Simulation summary

We ran HSEsol on MgBe2As2 (P-3m1) and found that its optical dielectric constant is 9.45, its min ω_opt(Γ) is 102 cm-1 and its highest Γ-point phonon frequency including LO–TO splitting is 512 cm-1. We ran HSE06+D3 on BaBiO2I (Pnma) and found that its optical dielectric constant is 4.57, its min ω_opt(Γ) is 32 cm-1 and its highest Γ-point phonon frequency including LO–TO splitting is 596 cm-1. When monoclinic Sr3Ga2As4 (C2/c) is calculated with r2SCANh, the optical dielectric constant is 8.66, the min ω_opt(Γ) is 54 cm-1 and the highest Γ-point phonon frequency including LO–TO splitting is 257 cm-1. When tetragonal In2AlAs3 (I-4m2) is calculated with HSEsol, the optical dielectric constant is 10.14, the min ω_opt(Γ) is 56 cm-1 and the highest Γ-point phonon frequency including LO–TO splitting is 367 cm-1. We ran HSE06 on Zr7TiNb8O24N8 (P1) and found that its optical dielectric constant is 6.37, its min ω_opt(Γ) is 104 cm-1 and its highest Γ-point phonon frequency including LO–TO splitting is 839 cm-1. When monoclinic FeNbO4 (P2/c) is calculated with HSE06, on the structure from r2SCAN+U, the optical dielectric constant is 5.61. When pyrochlore lead pyrotantalate is calculated with HSE06, the optical dielectric constant is 5.64, the min ω_opt(Γ) is -121 cm-1 and the highest Γ-point phonon frequency including LO–TO splitting is 857 cm-1. We ran HSEsol on monoclinic CsAgZnTiS4 (P2) and found that its optical dielectric constant is 3.78, its min ω_opt(Γ) is 42 cm-1 and its highest Γ-point phonon frequency including LO–TO splitting is 470 cm-1. We ran HSE06, on the structure from r2SCAN+U on tetragonal Fe4B6O13 (I-42m) and found that its optical dielectric constant is 3.21. When calcite-type aluminum orthoborate is calculated with PBE0, the optical dielectric constant is 3.00, the min ω_opt(Γ) is 319 cm-1 and the highest Γ-point phonon frequency including LO–TO splitting is 1472 cm-1. When tetragonal LuTaO4 (lutetium tantalate) (I4_1md) is calculated with HSE06, the optical dielectric constant is 4.18, the min ω_opt(Γ) is 69 cm-1 and the highest Γ-point phonon frequency including LO–TO splitting is 866 cm-1. In the lab, LuTaO4 (M'-type fergusonite, P2/a, P2/c) shows an electronic permittivity of 4.18 (ceramic, 300 K, infrared reflectivity fit). We ran r2SCAN on trigonal CaTa2O6 (calcium metatantalate) (P-31m) and found that its optical dielectric constant is 3.97, its min ω_opt(Γ) is -30 cm-1 and its highest Γ-point phonon frequency including LO–TO splitting is 760 cm-1. When orthorhombic BeAl3As3Te (Pmn2_1) is calculated with HSEsol, the optical dielectric constant is 8.05, the min ω_opt(Γ) is 67 cm-1 and the highest Γ-point phonon frequency including LO–TO splitting is 533 cm-1. When monoclinic Zn2Ti3O8 (C2/m) is calculated with r2SCANh, the optical dielectric constant is 4.77, the min ω_opt(Γ) is 73 cm-1 and the highest Γ-point phonon frequency including LO–TO splitting is 774 cm-1. When tetragonal NpWO6 (P4/nmm) is calculated with HSE06, on the structure from r2SCAN+U, the optical dielectric constant is 2.45. We ran r2SCANh on orthorhombic BiTaOF6 (Aem2) and found that its optical dielectric constant is 2.78, its min ω_opt(Γ) is 26 cm-1 and its highest Γ-point phonon frequency including LO–TO splitting is 986 cm-1.